Computed values

* TaWSe4, 2D form, uniaxially strained in-plane by +2%, normal to a shortest lattice vector: rSCAN density of states within about 0.2 eV of the Fermi level 0.471 states/eV per atom
* orthorhombic perovskite BaPbO3: GGA-PBEsol (remark: without LO-TO splitting) highest zone-center phonon frequency 592 cm⁻¹
* ZrWMnOs in #119: PW91 net magnetic moment 0.00 μB per atom
* BaO2 in #225: GGA-PBE volume 20.0 Å³ per atom [measured: BaO2 (I4/mmm): volume 16.33 Å³/atom (diffraction)]
* LiInOTe in #25, -1.5% equibiaxial strain in (001): GGA-PBE volume 22.0 Å³ per atom
* chalcopyrite CdSnAs2 in #122: GGA-PBEsol volume 28.0 Å³ per atom
* KTaO3 in Pm-3m, +1.6% biaxial strain in the (111) plane: PBE0 theoretical smallest direct gap 4.701 eV [measured: unstrained KTaO3 (Pm-3m): smallest direct gap 4.15 eV (295 K, spectroscopic ellipsometry)]
* Ge2As2Te5 in #164, [11-20] axis strained uniaxially by +2%: rev-vdW-DF2 energy relative to the unstrained cell 2.323 meV/atom, uniaxial stress, positive in tension 1.341 GPa
* HgZn3S4 in P-4m2, +1.2% biaxial strain in the (001) plane: r²SCAN energy relative to the unstrained cell 1.437 meV/atom, mean in-plane stress, positive in tension 0.900 GPa
* alpha-cristobalite SiO2, at p = 7.5 GPa: GGA-PBEsol mean electron effective mass 0.46 electron masses [measured: SiO2 (amorphous): electron mass 0.5 m_e (film, tunnelling effective mass, thermally grown thin oxide, Fowler-Nordheim tunnelling)]
* Mg4SSe3 in #6: GGA-PBEsol mean distance from the Mg site to its 4 nearest neighbours 2.540 Å
* NbTaV2Si4 in #47: GGA-PBE (remark: doubtful: it includes the strain energy of another functional's geometry) formation energy -0.27 eV per atom
* Ba2SnTiO6 in #123, at p = 16 GPa: GW (G0W0@PBE) theoretical band gap 3.71 eV
* CdZnTe2 in #160, -2.25% equibiaxial strain in (0001): LDA strain normal to the (0001) plane 1.686 %
* MgZn3O4 in #38, -3.6% equibiaxial strain in (010): rigid-ion Morse (force field) volume 11.9 Å³ per atom
* Al5BP6 in #8, with the lattice vectors of Ga5BP6: HSE06@PBE theoretical band gap 1.91 eV